Simulation summary

Within DFT (LDA), a N(O) center (site 2 of 6) in titanium orthosilicate (space group P2, #3) (1 in 24) is found to have a total spin moment ms of the cell of 1 μ_B and a largest local spin magnetic moment μ_spin of 0.859 μ_B.
A neutral Te vacancy (site 4 of 4) in GeBi4Te7 (space group P-3m1) (36-atom cell, from the pure elements) was studied in DFT (LDA) (remark: doubtful: it includes the strain energy of another functional's geometry), where its defect formation enthalpy ΔHf equals 2.16 eV.
A neutral S(Ta) center (next to 6 S) in TaWS3Se (space group P3m1, #156) (36-atom cell) was studied in r2SCAN+D3(BJ), where its density of states within about 0.4 eV of the Fermi energy equals 0.261 states/eV per atom.
Mn3Fe3Ge2 (space group Amm2) was studied in DFT (r2SCAN), where its density of states within about 0.4 eV of the Fermi energy equals 0.719 states/eV per atom, its spin polarization near EF equals -24.73 % and its largest local spin magnetic moment μ_spin equals 2.876 μ_B.
A neutral Se(Mo) center (site 2 of 2) in Mo3TaSe8 (space group P-6m2, #187) (36-atom cell, from the pure elements) was studied in DFT (LDA) (remark: doubtful: it includes the strain energy of another functional's geometry), where its defect formation enthalpy ΔHf equals 4.78 eV.
P substituting for Se in Hf3S4Se2 (space group P-3m1) (1 in 8) was studied in MACE-MPA-0+D3(BJ) (machine-learned potential), where its substitution energy E_sub equals 1.93 eV.
Within DFT (r2SCAN), Cl substituting for O (6-fold site) in Sr2GaTaO6 (space group I4/m) (1 in 24) (remark: doubtful) is found to have a total spin moment ms of the cell of 0.999 μ_B.
A neutral Se(Ge) center (site 2 of 2) in Ge2Sb4SeTe7 (space group P1, #1) (28-atom cell, from the pure elements) was studied in r2SCAN+rVV10 (remark: doubtful), where its defect formation enthalpy ΔHf equals 0.79 eV.
Within DFT (r2SCAN), TaVO5 (space group P21/m) is found to have a unit cell dimension a of 3.914 Å, a lattice parameter b of 3.722 Å, a lattice parameter c of 12.40 Å, a ρ of 5.734 g/cc, a mean nearest-neighbour distance of 1.797 Å and a lattice angle β of the conventional cell of 90.08 degrees.
ordered Si0.5Ge0.25Sn0.25(11-20) surface (space group P3m1, #156) (8.1 Å film, hydrogen-capped) was studied in DFT (PBE), where its calculated band-gap energy equals 1.45 eV.
Within DFT (PBEsol), MoW2Si6(110) surface (space group Fmmm, #69) (5.9 Å film) is found to have a mean nearest-neighbour distance of 2.423 Å, a vertical distance between the film's topmost and bottommost nuclei of 5.396 Å and a minimum nearest-neighbour distance of 2.327 Å.
Within DFT (r2SCAN), rocksalt lead(II) selenide(001) surface (space group Fm-3m, #225) (9.3 Å film) (remark: doubtful: it includes the strain energy of another functional's geometry) is found to have a specific surface energy of 0.28 J m⁻².
As measured, HfSiO4 (I41/amd) has a volume of 10.73 Å³/atom (diffraction). Within DFT (PBEsol), hafnium orthosilicate (space group P2, #3) is found to have a cell volume per atom of 15.5 A^3/atom.
Experiment gives Pt2Si (I4/mmm) a formation enthalpy of -213 kJ/mol, or -0.737 eV/atom (298 K). Within SevenNet-l3i5 (machine-learned potential), Pt2Si (space group Pnma) is found to have an enthalpy of formation of -0.64 eV/atom.
triclinic copper metavanadate(100) surface (6.7 Å film) was studied in r2SCAN+D3(BJ) (remark: doubtful), where its largest local spin magnetic moment μ_spin equals 0.622 μ_B.
Within HSEsol, the (110) surface of TiTaO4 (space group I41md) (9.5 Å film) is found to have a largest local spin magnetic moment μ_spin of 0.642 μ_B.
W2TaN3 (space group P-6m2, #187) was studied in PET-OMAD-S (machine-learned potential), where its bulk modulus B0 equals 345 GPa.
A sheet of Bi2Te3 (space group R-3m) (3 layers) was studied in PBE+D3(BJ), where its cleaving energy equals 0.46 J m⁻².
Within DFT (PBEsol), the (11-20) surface of In5N2P3 (space group R3m) (5.8 Å film) is found to have a specific surface energy of 0.67 J m⁻².
Within DFT (PBEsol), a neutral O interstitial in SiGe (space group P1) (32-atom cell, Si-rich) (remark: doubtful) is found to have a defect formation enthalpy ΔHf of -2.71 eV.
MoTi2N3 (space group Immm, #71) was studied in DFT (LDA), where its density of states within about 0.4 eV of the Fermi energy equals 0.445 states/eV per atom.
A S(P) center (site 4 of 5) in In6P5As (space group P1, #1) (1 in 10) was studied in DFT (PBE) (remark: doubtful), where its substitution energy E_sub equals -0.07 eV.
A Zr(Ta) center (3-fold site) in AlTa3C2 (space group P63/mmc, #194) (16.7% Zr) was studied in DFT (PBEsol), where its density of states within about 0.4 eV of the Fermi energy equals 0.298 states/eV per atom.
A neutral V(Ti) center in Al4CuTi (space group I-4m2, #119) (24-atom cell, from the pure elements) was studied in DFT (PBEsol) (remark: doubtful: it includes the strain energy of another functional's geometry), where its defect formation enthalpy ΔHf equals 1.73 eV.
W2NbCN2(11-20) surface (space group P-6m2, #187) (7.2 Å film) was studied in DFT (LDA), where its specific surface energy equals 3.44 J m⁻².
When YNaSe2 (R-3m) is measured, a = 4.118, c = 20.82 Å (NaFeO2 type). Within DFT (r2SCAN), YNaSe2 (space group R-3m, #166) is found to have a unit cell dimension a of 4.131 Å, a lattice parameter c of 20.78 Å, a ρ of 4.377 g/cc, a mean nearest-neighbour distance of 2.911 Å and a mean nearest-neighbour (NN) distance of selenium for a coordination number of 6 of 2.949 Å.
Within DFT (PBEsol), a nanosheet of tantalum ditelluride is found to have a work function φ of 4.92 eV.
beta-diniobium nitride was studied in DFT (PBEsol), where its cell volume per atom equals 13.2 A^3/atom.
Within DFT (PBEsol), Ta5NbC3N3 (space group Amm2) is found to have an enthalpy of formation of -0.81 eV/atom.
TaSiC2 (space group R3m, #160) was studied in DFT (PBE), where its density of states within about 0.4 eV of the Fermi energy equals 0.345 states/eV per atom.
Within LAK, Ge2BiSbTe5(010) surface (space group Cm, #8) (12.1 Å film) is found to have an EA of 3.86 eV.
Ag3Pd(100) surface (space group Pnnm, #58) (10.0 Å film) was studied in PET-MAD-S 1.6 (machine-learned potential), where its specific surface energy equals 1.10 J m⁻².